* Al3NP2 (C222), neutral Cu interstitial, 24-atom cell, from the pure elements: GGA-PBE (remark: doubtful: it includes the strain energy of another functional's geometry) defect formation energy 0.97 eV
* Sb2SeTe2, S substituting for Se in a sheet, 1 in 7: PW91 (remark: doubtful) E_vac − E_VBM 5.10 eV
* Al3GaTe2Se2 (#156): PET-OMat-S+D3(BJ) (machine-learned potential) V/N 27.3 Å3/atom
* Ca2CuO2Br2, Te substitutional on Br (TeBr) in a sheet, on 1 of 8 sublattice sites: GGA-PBEsol substitution energy E_sub 2.83 eV
* YScO3 (Pnma), (100) surface, 8.6 Å film: GGA-PBE average nearest-neighbour interatomic distance 2.081 Å, distance between the top and bottom atomic planes of the slab 7.366 Å, minimum interatomic distance 1.987 Å
* L12 Ni3Fe(1 1 1) slab, t_film = 8.1 Å: GGA-PBEsol specific surface energy 2.39 J/m2
* epsilon-iron monosilicide(0 0 1) slab, t_film = 4.5 Å: HSEsol (remark: doubtful) calculated smallest valence-to-conduction band gap at the same k-point 0.793 eV; vs experiment: bulk FeSi (cubic FeSi (B20), P213): smallest direct gap 0.07 eV (single crystal, 7 K, spectroscopic ellipsometry)
* Janus PtSSe (P3m1), sheet, 3 layers: rev-vdW-DF2 cleavage energy 0.50 J/m2
* InN (indium(III) nitride), (10-10)-oriented surface, t_film = 6.1 Å: r²SCAN specific surface energy 1.35 J/m2
* HfSiO4 (hafnium orthosilicate) (#65), (0 1 0)-oriented surface, t_film = 13.0 Å: revPBE E_vac − E_VBM 7.07 eV
* GaAl5N6 (#157), Pb substitutional on Al (PbAl) (site 1 of 2), on 1 of 15 sublattice sites: GGA-PBEsol total spin moment m_s of the cell 0.926 μ_B, maximum site-projected spin moment 0.130 μ_B
* rocksalt strontium telluride(1 1 0) slab (#225), t_film = 4.8 Å: GGA-PBE electron affinity (EA) 2.41 eV; vs experiment: SrTe (Fm-3m): electron affinity 2.4 eV (temperature dependence of conductivity and thermionic emission)